With r²SCAN, from the elastic constants, we obtain for hexagonal Os7V2C [P63/mmc] a longitudinal sound speed of a polycrystal of 6.06 km/s, a shear sound speed of a polycrystal of 3.49 km/s and a Debye temperature from the elastic constants of 491 K. With r²SCAN+U, from the elastic constants, we obtain for hexagonal CuLiO2 [P63/m] a longitudinal sound speed of a polycrystal of 4.47 km/s, a shear sound speed of a polycrystal of 2.17 km/s and a Debye temperature from the elastic constants of 231 K. With r²SCAN, from the elastic constants, we obtain for monoclinic Be11Zn2S12 [C2] a longitudinal sound speed of a polycrystal of 7.33 km/s, a shear sound speed of a polycrystal of 4.31 km/s and a Debye temperature from the elastic constants of 568 K. With r²SCAN, from the elastic constants, we obtain for tetragonal Al6Be6C3Se5S4 [P-4m2] a longitudinal sound speed of a polycrystal of 7.53 km/s, a shear sound speed of a polycrystal of 4.48 km/s and a Debye temperature from the elastic constants of 582 K. Calculations on Be3SeS2 [Cmc21] with r²SCAN, from the elastic constants yield a longitudinal sound speed of a polycrystal of 7.58 km/s, a shear sound speed of a polycrystal of 4.58 km/s and a Debye temperature from the elastic constants of 605 K. Calculations on hexagonal yttrium scandate (YScO3) [P63cm] with r²SCAN, from the elastic constants yield a longitudinal sound speed of a polycrystal of 7.63 km/s, a shear sound speed of a polycrystal of 4.10 km/s and a Debye temperature from the elastic constants of 574 K. With r²SCAN, from the elastic constants, we obtain for monoclinic ordered Sr0.5Ca0.5B6O4N4 [C2] a longitudinal sound speed of a polycrystal of 7.74 km/s, a shear sound speed of a polycrystal of 4.33 km/s and a Debye temperature from the elastic constants of 492 K. With r²SCAN+rVV10, from the elastic constants, we obtain for GaAl4P5 [R3m] a longitudinal sound speed of a polycrystal of 7.67 km/s, a shear sound speed of a polycrystal of 4.34 km/s and a Debye temperature from the elastic constants of 524 K. Calculations on orthorhombic ReSmCs2N4 [Pmn21] with r²SCAN, from the elastic constants yield a longitudinal sound speed of a polycrystal of 3.64 km/s, a shear sound speed of a polycrystal of 1.87 km/s and a Debye temperature from the elastic constants of 218 K. With r²SCAN+U, from the elastic constants, we obtain for cubic tungsten dioxide (WO2) [Fm-3m] a longitudinal sound speed of a polycrystal of 6.89 km/s, a shear sound speed of a polycrystal of 4.01 km/s and a Debye temperature from the elastic constants of 609 K. Calculations on tetragonal ordered Mg0.2Zn0.8S [I-4] with r²SCAN+rVV10, from the elastic constants yield a longitudinal sound speed of a polycrystal of 5.64 km/s, a shear sound speed of a polycrystal of 2.89 km/s and a Debye temperature from the elastic constants of 351 K. Calculations on GaAl3O6 [Cm] with r²SCAN, from the elastic constants yield a longitudinal sound speed of a polycrystal of 8.89 km/s, a shear sound speed of a polycrystal of 4.92 km/s and a Debye temperature from the elastic constants of 758 K. With r²SCAN, from the elastic constants, we obtain for monoclinic lutetium pyrosilicate (Lu2Si2O7) [C2/m] a longitudinal sound speed of a polycrystal of 6.38 km/s, a shear sound speed of a polycrystal of 3.36 km/s and a Debye temperature from the elastic constants of 473 K. Calculations on tetragonal ordered BeSn0.5Ge0.5P2 [P-4m2] with r²SCAN, from the elastic constants yield a longitudinal sound speed of a polycrystal of 6.73 km/s, a shear sound speed of a polycrystal of 4.06 km/s and a Debye temperature from the elastic constants of 501 K. Calculations on Be2SiO4 [R-3] with r²SCAN, from the elastic constants yield a longitudinal sound speed of a polycrystal of 10.53 km/s, a shear sound speed of a polycrystal of 5.92 km/s and a Debye temperature from the elastic constants of 945 K. Experimentally, it has a longitudinal speed of sound of 10.79 km/s (isotropic average of measured elastic constants), a transverse speed of sound of 5.74 km/s (isotropic average of measured elastic constants) and a Debye temperature of 933 K (single crystal, from elastic constants, mean sound speed from measured single-crystal elastic constants). With r²SCAN, from the elastic constants, we obtain for magnesium oxide (MgO) a longitudinal sound speed of a polycrystal of 9.82 km/s, a shear sound speed of a polycrystal of 6.13 km/s and a Debye temperature from the elastic constants of 953 K. When it is measured, the longitudinal speed of sound is 9.65 km/s (295 K, Voigt-Reuss-Hill average of measured elastic constants), the transverse speed of sound is 6.049 km/s (rock salt, 300 K, Hill average from single-crystal constants, ultrasonic pulse) and the Debye temperature is 950 K (calorimetric, from low-temperature heat capacity). Calculations on tetragonal FeCaN [P4/mmm] with r²SCAN, from the elastic constants yield a longitudinal sound speed of a polycrystal of 6.74 km/s, a shear sound speed of a polycrystal of 3.96 km/s and a Debye temperature from the elastic constants of 495 K. Calculations on wurtzite magnesium sulfide [P63mc] with r²SCAN+rVV10, from the elastic constants yield a longitudinal sound speed of a polycrystal of 6.51 km/s, a shear sound speed of a polycrystal of 3.13 km/s and a Debye temperature from the elastic constants of 371 K.